SevenNet-l3i5 (machine-learned potential) predicts that tetragonal ordered W₀.₇₅Mo₀.₂₅O₃ (No. 107) (under biaxial strain of +2.4% in the (001) plane) has a V/N of 15 Å3/atom.

PET-OMAD-S (machine-learned potential) gives monoclinic BaBiO3 (C2/m) (+1% uniaxial strain along [010]) a V/N of 16 Å3/atom. In the lab, unstrained BaBiO3 (C2/m) shows a volume of 16.35 Å³/atom (diffraction).

SevenNet-l3i5 (machine-learned potential) predicts that a sheet of ZrMoS4 has an enthalpy of formation of -1.1 eV per atom.

GGA-PBE predicts that Ti8C5 (R-3m) (+1.5% biaxial strain in the (0001) plane, other dimensions held) has a density of states N(E) averaged over approximately EF ± 0.4 eV of 0.502 states/eV per atom.

PET-OMat-S (machine-learned potential) predicts that trigonal Mg₆S₅Te (No. 156) has a V/N of 25 Å3/atom.

SevenNet-0 (machine-learned potential) gives MnIrAl2 (P4/mmm) a B0 of 179 GPa.

HSE predicts that tetragonal KLiSe (No. 129) (-0.8% axial strain in the [100] direction) has a calculated bandgap of 3.6 eV.

r²SCAN predicts that a 2D slab of PtS₂Se₂Sn has an effective mass of electrons of 0.47 m0.

revPBE gives tetragonal AgCa₂Co (No. 123) (under biaxial strain of +1% in the (001) plane) a density of states N(E) averaged over approximately EF ± 0.2 eV of 1.138 states/eV per atom, a mean Fermi speed of 2.265 10⁵ m/s, a spin polarisation in the vicinity of the Fermi level of -67.53 %, a largest local magnetic moment (spin contribution) of 1.298 μB, a strain energy of 1.050 meV per atom and an avg. in-plane stress (+ = tension) of 0.593 GPa.

GGA-PBE gives hexagonal ordered W₀.₇₅Mo₀.₂₅S₂ (No. 187) (under biaxial strain of +2.4% in the (0001) plane) an effective mass of electrons of 0.62 m0.

r2SCAN+rVV10 gives rhombohedral antimony sulfide (No. 166) a V/N of 24 Å3/atom. In the lab, Sb2S3 (Pnma) shows a volume of 24.22 Å³/atom (128 K, diffraction).

GGA-PBE predicts that monoclinic NbO₈Ti₂W (No. 10) (under biaxial strain of -2% in the (010) plane) has a density of states N(E) averaged over approximately EF ± 0.4 eV of 0.565 states/eV per atom, a strain energy of 11.38 meV per atom and an avg. in-plane stress (+ = tension) of -7.372 GPa.